Simulation summary

r²SCAN run on NbVO4 (Pmc21, orthorhombic) finished: crystal density = 4.713 g cm⁻³, mean nearest-neighbour (NN) spacing = 1.950 Å, cell length a = 3.043 Å, unit-cell parameter b = 4.894 Å, length of lattice vector c = 9.832 Å, mean nearest-neighbour (NN) distance of vanadium for a coordination number of 6 = 2.019 Å
GGA-PBEsol run on YAl3O6, (100)-cut slab, about 10 Å thick, orientation given in the ordered crystal's axes, with lutetium in place of the outermost aluminum finished: electron affinity χ = 1.4 eV
r2SCAN+SOC run on Ti3Ir2In3 (P-62m, hexagonal), Sc_{Ti} center, substitution level 1/9 (remark: doubtful: it includes the strain energy of another functional's geometry) finished: energy of substitution = -0.4 eV
GGA-PBEsol run on CaLu2O4 (Cmcm, orthorhombic) finished: cell volume per atom = 13 Å³/atom [experimental value: CaLu2O4 (Pnma): volume = 13.29 Å³/atom (diffraction)]
GGA-PBEsol run on Fe8Si (I4/mmm, tetragonal), (110) facet, thickness t = 10.3 Å finished: work function = 5.0 eV
HISS run on CdTiTeO6 (P312, trigonal), neutral V_{O} center, periodic cell with 27 atoms finished: theoretical largest energy gap near the Fermi level = 3.672 eV, theoretical energy gap between occupied and unoccupied states = 3.672 eV
HSE12 run on ScAl2Si (I-4m2, tetragonal), Pb_{Si} center, x_Pb = 11.1% finished: density of states N(E) averaged over approximately E_F ± 0.4 eV = 0.277 states/eV per atom
PET-OMat-S (machine-learned potential) run on Ti3Fe2Al (P4/mmm, tetragonal) finished: formation energy = -0.4 eV per atom
LDA run on AlB2-type tantalum diboride, Ti_{Ta} center, substitution level 1/8 (remark: doubtful: it includes the strain energy of another functional's geometry) finished: energy of substitution = -1.6 eV
MN15-L run on Ta4MoSi3C8 (P3m1), Ge substituting for C (site 4 of 8), 1 in 24 finished: density of states N(E) averaged over approximately E_F ± 0.4 eV = 0.347 states/eV per atom
HSE run on RuRh2Ga3 (P-3m1, trigonal), (10-10) facet, thickness t = 3.7 Å finished: work function = 4.7 eV
r²SCAN run on TiAu3Zn2 (P4/mmm, tetragonal), Mg_{Zn} center, substitution level 1/8 (remark: doubtful) finished: total magnetic moment per cell = 3.921 μB